First-principles data

## GeSi5N8 (Pm), neutral Ge interstitial, 28-atom cell
HSE06@PBE results
calculated max. energy gap near EF: 3.036 eV
calculated energy separation between the highest filled and lowest empty states: 1.057 eV

## Ca₃GeO (Imma), P-for-Ge substitution, 1 in 6
DFT-PBE results
calculated max. energy gap near EF: 0.251 eV
calculated energy separation between the highest filled and lowest empty states: 0.000 eV
measured: undoped Ca3GeO (Imma): band gap 0.8 eV (powder, diffuse reflectance)

## CaMg₂Sb₂ (P3̄m1)
LAK results
calculated max. energy gap near EF: 1.296 eV
calculated energy separation between the highest filled and lowest empty states: 1.296 eV

## Na3As-type Li₃P, under +2% of biaxial strain in the (0001) plane
r²SCAN+D3(BJ)-ATM results
calculated max. energy gap near EF: 1.201 eV
calculated energy separation between the highest filled and lowest empty states: 1.201 eV

## InGa₂P₃ (P3m1), neutral missing P atom (next to 1 Ga and 3 In), 24-atom cell
PBE0 results
calculated max. energy gap near EF: 0.728 eV
calculated energy separation between the highest filled and lowest empty states: 0.000 eV

## layered LiCoO₂, neutral missing Co atom, 28-atom cell
BLYP results
calculated max. energy gap near EF: 0.436 eV
calculated energy separation between the highest filled and lowest empty states: 0.247 eV

## Cd₃HgTe₄ (Pm), neutral missing Hg atom, 32-atom cell
DFT-PBEsol results
remark: doubtful: the moment doesn't fit the electron count, so bands are partly filled on this k-mesh
calculated max. energy gap near EF: 0.445 eV
calculated energy separation between the highest filled and lowest empty states: 0.000 eV
measured: Cd0.75Hg0.25Te (alloy, F-43m): optical gap 1.03 eV (film, electrodeposited, annealed at 300 C, optical absorption)

## Mg₃Zn₂O₅ (I4/mmm)
rev-vdW-DF2 results
calculated max. energy gap near EF: 2.275 eV
calculated energy separation between the highest filled and lowest empty states: 2.275 eV

## LiH₂N (C2)
DFT-HSE06 results
calculated max. energy gap near EF: 4.732 eV
calculated energy separation between the highest filled and lowest empty states: 4.732 eV

## half-Heusler YPdSb, neutral missing Y atom, 24-atom cell
DFT-PBE results
calculated max. energy gap near EF: 0.268 eV
calculated energy separation between the highest filled and lowest empty states: 0.000 eV

## InGaAl₂N₄ (Cm), neutral interstitial Ga, 32-atom cell
optB88-vdW results
calculated max. energy gap near EF: 1.287 eV
calculated energy separation between the highest filled and lowest empty states: 0.000 eV

## wurtzite AlAs (P63mc)
PBE0@PBE results
calculated max. energy gap near EF: 3.028 eV
calculated energy separation between the highest filled and lowest empty states: 3.028 eV
measured: AlAs (cubic, F-43m): band gap 2.16 eV (indirect)

## AlF₃ (Pm3̄m), neutral interstitial F, 32-atom cell
LAK results
calculated max. energy gap near EF: 7.555 eV
calculated energy separation between the highest filled and lowest empty states: 0.000 eV
measured: undoped AlF3 (R-3c): band gap 11.0 eV (approximate value)

## GeBiSbS₄ (R3m)
DFT (LDA) results
calculated max. energy gap near EF: 0.214 eV
calculated energy separation between the highest filled and lowest empty states: 0.214 eV

## SnMgO2 (P21/m)
PBE0 results
calculated max. energy gap near EF: 3.271 eV
calculated energy separation between the highest filled and lowest empty states: 3.271 eV

## MoSeTe (P3̄m1), S-for-Se substitution, 1 in 8
DFT (LDA) results
calculated max. energy gap near EF: 0.245 eV
calculated energy separation between the highest filled and lowest empty states: 0.245 eV